compound  space group  case  measured  functional  remark  theoretical VBM–CBM gap [eV]
Fe2Pt3(100)  Fdd2, No. 43  6.9 Å slab  -  HSEsol  -  0.00
Cd3Zn3S4Se2(100)  C2, No. 5  6.0 Å slab  -  rev-vdW-DF2  -  1.83
Ca3CoMnO6  R-3c  -  Ca3CoMnO6 (R-3c): band gap = 1.73 eV (film, UV-visible absorption)  hybrid DFT (HSE06)  -  3.23
GaAlSbAs  P1  -  -  r2SCAN0  doubtful  1.57
BaIn3Bi  -  (100) slab, thickness ≈ 7 Å, Al substituted for the outermost In  -  SOGGA  -  0.00
NbV2C2  R-3m  (11-20) surface, 9.0 Å film  -  HSE03  -  0.00
AlB3N4  R3m  (11-20) surface, 6.7 Å film  -  WC  -  1.87
In3Ga3P4Sb2  Cm  -  -  hybrid DFT (HSE06)  -  0.70